{"formula": "cubic CaY2Se4", "sg": "Fd-3m, cubic", "xc": "r2SCAN+rVV10", "formation energy [eV per atom]": -2.17}
{"formula": "tetragonal Nb2RuB2", "sg": "P4/mnc, tetragonal", "xc": "r²SCAN", "density [g/cm³]": 8.64, "energy above competing phases [meV/atom]": 33, "cohesive energy [eV/atom]": 7.00, "states at Fermi level [per eV per atom]": 0.54}
{"formula": "tetragonal K4CaAs2", "sg": "P-4m2, tetragonal", "xc": "r²SCAN", "volume [Å³ per atom]": 31.3}
{"formula": "cubic TiVF6", "sg": "Fm-3m, cubic", "xc": "r2SCAN+U", "remark": "the magnetic order is undecided", "net magnetic moment [μB per atom]": 0.38}
{"formula": "cubic ErBi", "sg": "Fm-3m, cubic", "xc": "the free ion's multiplets", "free f ion's effective moment at 300 K [μB]": 9.6}
{"formula": "tetragonal RbKTe", "sg": "P4/nmm, tetragonal", "xc": "HSE", "theoretical least direct gap [eV]": 2.68}
{"formula": "tetragonal Ba3RuON4", "sg": "I4/mcm, tetragonal", "xc": "HSE", "theoretical band gap [eV]": 1.79}
{"formula": "CsAuHg", "sg": "Imm2", "xc": "GGA-PBE", "formation energy [eV per atom]": -0.23}
{"formula": "hexagonal PbICl", "sg": "P-62m, hexagonal", "xc": "r2SCAN+rVV10", "density [g/cm³]": 6.91, "cohesive energy [eV/atom]": 3.03}
{"formula": "tetragonal K2NiVF6", "sg": "P4/mmm, tetragonal", "xc": "r2SCAN+U+rVV10", "density [g/cm³]": 3.75, "energy above competing phases [meV/atom]": 43}
{"formula": "orthorhombic BaLuCuS3", "sg": "Cmcm, orthorhombic", "xc": "HSE", "theoretical band gap [eV]": 2.07}
{"formula": "cubic LuTlH3", "sg": "Pm-3m, cubic", "xc": "r²SCAN", "net magnetic moment [μB per atom]": 0.00}
{"formula": "triclinic NiV(OH)6", "sg": "P1, triclinic", "xc": "r2SCAN+U+rVV10", "volume [Å³ per atom]": 7.1}
{"formula": "orthorhombic Lu2Mg5S8", "sg": "Immm, orthorhombic", "xc": "r²SCAN", "density [g/cm³]": 4.11, "energy above competing phases [meV/atom]": 48, "cohesive energy [eV/atom]": 4.57}
{"formula": "monoclinic Na2LiAlH6", "sg": "P21/c, monoclinic", "xc": "r²SCAN", "volume [Å³ per atom]": 9.7}
{"formula": "cubic Ba3SbI3", "sg": "Pm-3m, cubic", "xc": "G0W0 from r2SCAN, before the exciton", "theoretical band gap by G0W0, before the exciton [eV]": 1.97}
{"formula": "trigonal KBeVO4", "sg": "P-3m1, trigonal", "xc": "r2SCAN+rVV10", "net magnetic moment [μB per atom]": 0.00}
{"formula": "ThCr2Si2-type BaPd2As2", "sg": "I4/mmm, tetragonal", "xc": "r²SCAN", "density [g/cm³]": 7.80, "energy above competing phases [meV/atom]": 25, "cohesive energy [eV/atom]": 4.02, "states at Fermi level [per eV per atom]": 0.42}
{"formula": "orthorhombic Pr2BeSi2B3", "sg": "Cmmm, orthorhombic", "xc": "GGA-PBE", "density [g/cm³]": 5.08, "energy above competing phases [meV/atom]": -32, "states at Fermi level [per eV per atom]": 0.20}
{"formula": "Bi2Th3O7Se2", "sg": "P4/nmm", "xc": "a Pourbaix diagram (r2SCAN+rVV10, with tabulated energies of ions and oxides)", "largest share of its atoms other than O and H that dissolve or leave as gas at pH 7 from −0.7 to 0.7 V [%]": 29, "volume of the solids with oxygen that it turns into where it is least stable at pH 7 from −0.7 to 0.7 V, over its own": 0.5, "largest driving force to decompose in water at pH 7 from −0.7 to 0.7 V [eV per atom]": 0.36}
{"formula": "YSnF7", "sg": "P21", "xc": "r²SCAN", "net magnetic moment [μB per atom]": 0.00}
{"formula": "rhombohedral TlAg3O3", "sg": "R-3c, rhombohedral", "xc": "r²SCAN", "formation energy [eV per atom]": -0.34}
{"formula": "tetragonal Cs7Co7O16", "sg": "P-4, tetragonal", "xc": "r2SCAN+U", "density [g/cm³]": 4.53, "energy above competing phases [meV/atom]": 98}
{"formula": "alpha′-Ca(BH4)2", "xc": "HSE", "theoretical least direct gap [eV]": 6.67, "density [g/cm³]": 1.02, "energy above competing phases [meV/atom]": 21, "observed": "Ca(BH4)2 (phase not stated): density = 1.069 g/cm³"}